DFT results

Y3PtAl3Si2 (P-62m), (10-10) surface, 11.8 Å film; r2SCAN meta-GGA; vacuum work function: 2.95 eV
CoSn, slab model of the (10-10) surface, roughly 10 angstroms thick; GGA-PBEsol; vacuum work function: 4.32 eV
Y2NiGe (010) surface (P2_1/m), 8.2-Å-thick slab; DFT-LDA; vacuum work function: 3.48 eV
Bi2CuO4 (100) surface (I4/mmm), 5.9-Å-thick slab; r2SCAN meta-GGA; vacuum work function: 4.70 eV; vs experimental value: Bi2CuO4 (P4/ncc): work function 5.79 eV (film, UPS secondary-electron cutoff)
PtSbAs (001) surface (P2_13), 9.3-Å-thick slab; r2SCAN meta-GGA; vacuum work function: 5.04 eV
Rh3BSn (100) surface (I4/mcm), 11.4-Å-thick slab; GGA-PBEsol; vacuum work function: 4.41 eV
Pt3Ag7 (110) surface (Pmm2), 4.6-Å-thick slab; HSE12s; vacuum work function: 4.86 eV
wolframite-type FeMoO4 (P2/c), (001) surface, 7.3 Å film; GGA-PBEsol; vacuum work function: 5.87 eV